Calculated properties

- NaCaP (space group P-62m): GW (G0W0@PBEsol) calculated smallest direct gap 2.322 eV
- strontium gold oxide (SrAuO2) (space group C2/m, #12): LDA volume 15.1 Å³ per atom
- cesium gold chloride (Cs2AuCl) (space group Fm-3m, #225): HSEsol lowest optical phonon at the zone centre (negative if imaginary) 54.61 cm⁻¹
- chalcopyrite CdSiP2, +2% biaxial strain in the (100) plane: r2SCAN static permittivity 12.4
- Hf-Zr-Zn-Ga compound HfZrZnGa (space group I-4m2, #119): RPA@r2SCAN energy of formation -0.36 eV per atom
- magnesium aluminum titanium oxide (MgAl2TiO6) (space group R3, #146), -3.6% uniaxial strain along [0001], other dimensions held: HSE06 mean distance to the nearest neighbour 1.867 Å, shortest distance from Ti to its first shell of neighbours 1.886 Å, longest distance from Ti to its first shell of neighbours 2.018 Å
- chalcopyrite CuGaSe2, at 1 GPa: PBEsol volume 21.2 Å³ per atom [experiment: CuGaSe2 (I-42d) at ambient pressure: volume = 21.76 Å³/atom (293 K, diffraction)]
- Pb3CdTeS3 (space group Pmmm, #47): HSE06 mean electron mass 0.21 electron masses
- Mg2In2IBr3Cl2 (space group Fmmm, #69): BEEF-vdW energy of formation -1.35 eV per atom
- Zr3SSe5 (space group P3m1), at 4 GPa: GW (G0W0@HSE06) calculated band gap 0.70 eV
- Zr-Mo compound Zr3Mo (space group Cmmm, #65): r2SCAN volume 20.7 Å³ per atom
- Nb-Mo-Ru compound Nb3MoRu2 (space group Cmmm, #65), -0.75% biaxial strain in the (001) plane: r2SCAN volume 15.9 Å³ per atom
- Ag-Cu compound Ag5Cu (space group P-3m1, #164): EAM (force field) elastic constant C44 28.27 GPa, Poisson's ratio (Hill average) 0.363, longitudinal speed of sound in a polycrystal 3.886 km/s, transverse speed of sound in a polycrystal 1.803 km/s, elastic Debye temperature 237.9 K
- Li2SrSnTe2Se2 (space group Fmm2, #42): r2SCAN density 4.564 g/cm³, mean distance to the nearest neighbour 2.729 Å, lattice constant a 10.06 Å, lattice constant b 10.67 Å, lattice constant c 8.587 Å, mean distance from Se to its 3 nearest neighbours 2.654 Å
- V8TeSe3 (space group I4mm, #107): HSEsol calculated band gap 0.00 eV
- Fe-Co-Ni compound Fe4CoNi (space group P2/m, #10): PBEsol density 8.518 g/cm³, mean distance to the nearest neighbour 2.429 Å, mean distance from Co to its 8 nearest neighbours 2.435 Å, mean distance from Ni to its 8 nearest neighbours 2.435 Å
- Zr2GaN (space group R-3m): PET-OMat-S (machine-learned potential) shear modulus (Hill average) 66.69 GPa, Young's modulus (Hill average) 171.4 GPa, elastic constant C11 231.1 GPa, elastic constant C12 77.84 GPa, elastic constant C13 75.81 GPa, elastic constant C33 277.4 GPa
- rubidium silver copper sulfide (RbAg2CuS2) (space group I4/mmm, #139): mBJ hole mass (harmonic mean over directions) 1.008 m_e
- Ca5Sb2OTe (space group P4/mmm, #123): HSE06 volume 27.4 Å³ per atom
- Ta-Mo compound Ta2Mo3 (space group R-3m, #166), on the lattice of V2Mo3: MS1 calculated band gap 0.00 eV
- cesium rubidium lanthanum oxide (CsRbLa2O4) (space group P-6m2, #187), +1.5% biaxial strain in the (0001) plane: HSE06 calculated smallest direct gap 4.526 eV
- Si2CGe (space group Fmm2, #42), -1.6% uniaxial strain along [001]: MACE-MPA-0 (machine-learned potential) lowest optical phonon at the zone centre (negative if imaginary) 139.8 cm⁻¹
- In-Sc-Cu compound InScCu4 (space group F-43m, #216): r2SCAN energy of formation -0.31 eV per atom
- BiY3Se6 (space group Pm): LDA energy of formation -1.49 eV per atom